{"compound": "Ti2S2SeTe", "system": "2D form", "method": "PBE", "remark": "doubtful", "density of states within about 0.2 eV of the Fermi level [states/eV per atom]": 0.319}
{"compound": "manganese aluminum gallium carbide Mn6AlGaC2", "space_group": "Fm-3m, cubic", "system": "under uniaxial strain of +0.8% in the [111] direction", "method": "PBE", "lattice constant a [Å]": 7.632, "density [g/cm³]": 6.730, "mean distance to the nearest neighbour [Å]": 2.064, "shortest distance from Al to its first shell of neighbours [Å]": 2.689, "longest distance from Al to its first shell of neighbours [Å]": 2.707, "mean transverse strain [%]": -0.230}
{"compound": "L12 TaRh3", "space_group": "Pm-3m", "method": "LDA", "volume [Å³ per atom]": 14.0, "measured": "volume = 14.38 Å³/atom (diffraction)"}
{"compound": "SnHfGeSi3N8", "space_group": "Pm, monoclinic", "system": "P = 6 GPa", "method": "PBE", "longest distance from N to its first shell of neighbours [Å]": 2.065, "change in volume [%]": -4.299}
{"compound": "InGa2Bi3", "space_group": "P3m1", "system": "-0.8% biaxial strain in the (0001) plane", "method": "PBEsol", "volume [Å³ per atom]": 33.4}
{"compound": "Mg4Te3Se", "space_group": "P-43m, cubic", "method": "LDA", "shear modulus (Hill average) [GPa]": 12.78, "Young's modulus (Hill average) [GPa]": 34.78, "elastic constant C11 [GPa]": 51.62, "elastic constant C12 [GPa]": 36.41, "elastic constant C44 [GPa]": 18.10}
{"compound": "Cd8SSeTe6", "space_group": "Pmm2, orthorhombic", "system": "-0.5% (100) biaxial strain", "method": "PBE", "volume [Å³ per atom]": 33.5}
{"compound": "SbVS4", "space_group": "P-6m2, hexagonal", "system": "using the SbVSe4 cell parameters", "method": "PBE+D3(BJ)", "density of states within about 0.2 eV of the Fermi level [states/eV per atom]": 0.449, "spin polarisation near the Fermi level [%]": 5.71, "largest spin moment on one atom [μB]": 1.063}